{"compound": "Mn2HfSr3O9", "space_group": "P4mm", "system": "-1.5% equibiaxial strain in (001)", "method": "DFT (r2SCAN)", "total magnetic moment per atom [μB per atom]": 0.00}
{"compound": "VZnSrO4", "space_group": "I4mm", "method": "DFT (r2SCAN)", "total magnetic moment per atom [μB per atom]": 0.14}
{"compound": "CoSi", "space_group": "Pm-3m", "system": "on the lattice of RuSi", "method": "DFT (LDA)", "total magnetic moment per atom [μB per atom]": 0.28}
{"compound": "VFeLa2S6", "space_group": "Fm-3m", "method": "RPBE", "total magnetic moment per atom [μB per atom]": 0.38}
{"compound": "manganese arsenide (MnAs)", "space_group": "P6_3/mmc", "method": "DFT (PBEsol)", "total magnetic moment per atom [μB per atom]": 1.23, "experiment": "saturation moment per atom = 1.7 μB (hexagonal NiAs-type, single crystal, 0 K, magnetization)"}
{"compound": "Pb2Pd3Co5Ge2", "space_group": "Pmm2", "system": "under an applied pressure of 4.5 GPa", "method": "DFT (PBE)", "total magnetic moment per atom [μB per atom]": 0.22}
{"compound": "Sr2MnFeO6", "space_group": "P4/mmm", "system": "+1.5% biaxial strain in the (001) plane, other dimensions held", "method": "DFT (PBE)", "total magnetic moment per atom [μB per atom]": 0.68}
{"compound": "GaGdMg", "space_group": "P-62m", "method": "PBEsol+U", "total magnetic moment per atom [μB per atom]": 2.36}
{"compound": "BaFeRhGe9", "space_group": "C2/c", "method": "DFT (PBE)", "total magnetic moment per atom [μB per atom]": 0.05}
{"compound": "CoAg2Al", "space_group": "P3m1", "system": "-0.75% uniaxial strain along [11-20]", "method": "DFT (PBEsol)", "remark": "doubtful", "total magnetic moment per atom [μB per atom]": 0.27}
{"compound": "FeNaP2S7", "space_group": "C2", "method": "DFT (PBEsol)", "total magnetic moment per atom [μB per atom]": 0.09}
{"compound": "vanadium disulfide (VS2)", "system": "2D slab", "method": "WC", "total magnetic moment per atom [μB per atom]": 0.27}